Task: estimate the SCAN result for YNaCs₂Cl₆ [P4/mmm] (under 8 GPa).
Answer: calculated band gap E_g 4.25 eV

Q: What does vdW-DF-C09 give for orthorhombic WTe₂?
A: The calculated band gap E_g is 0.00 eV.
When WTe2 (Pmn21) is measured, the band gap is 0.07 eV (nanostructure, 1 layer, micro-focus laser ARPES at 30-40 K).

Q: What does HSE03 give for ScBN₂ [R3m] (keeping the GaBN₂ lattice)?
A: The calculated band gap E_g is 3.71 eV.

Task: estimate the r2SCAN+rVV10 result for CuAu-I-type Ga₂AsSb (+3% uniaxial deformation along [001]).
Answer: calculated band gap E_g 0.00 eV
In the lab, unstrained GaAs0.5Sb0.5 (alloy, F-43m) shows a band gap of 0.81 eV.

Task: estimate the PBE0 result for Ge₅Si₃ [P3m1] (+3.6% uniaxial deformation along [1-100]) (remark: doubtful: the step to a band edge, which was taken from another method's bands, may not hold here).
Answer: calculated band gap E_g 0.00 eV

Task: estimate the HSE06 result for KLaZr2O6 [I-42m].
Answer: calculated band gap E_g 5.26 eV

Task: estimate the LDA result for VTaS₅ [Pm] (under 7.5 GPa).
Answer: calculated band gap E_g 0.00 eV

Q: What does r2SCAN give for VHfO₄ [P2₁2₁2]?
A: The calculated band gap E_g is 0.00 eV.

Task: estimate the r2SCAN result for Al₅PtTi₂ [P2] (keeping the Ti₂NiAl₅ lattice).
Answer: calculated band gap E_g 0.00 eV

Q: What does PBEsol give for Cu₃Ru [C2/m]?
A: The calculated band gap E_g is 0.00 eV.

Task: estimate the HSE06 result for anatase-type SnO₂.
Answer: calculated band gap E_g 3.30 eV
As measured, SnO2 (phase not stated) has a band gap of 3.6 eV (macroscopic bulk).

Q: What does r2SCAN give for Cu2O [Pn-3m] (+1.2% biaxial strain in the (111) plane)?
A: The calculated band gap E_g is 0.76 eV.
In the lab, unstrained Cu2O (cuprite, Pn-3m) shows a band gap of 2.0 eV.

Q: What does HSE06@PBE give for TaLuO₄ [Pc]?
A: The calculated band gap E_g is 5.66 eV.

Task: estimate the PBE0@PBE result for ZnCd₂S₃ [P3m1] (keeping the Cd₂ZnSe₃ lattice).
Answer: calculated band gap E_g 2.44 eV

Task: estimate the LDA result for Hg2SSe [P3m1] (-3.6% biaxial strain in the (0001) plane).
Answer: calculated band gap E_g 0.00 eV

Q: What does PBE give for In2GaNAs2 [P3m1] (at 3 GPa)?
A: The calculated band gap E_g is 0.00 eV.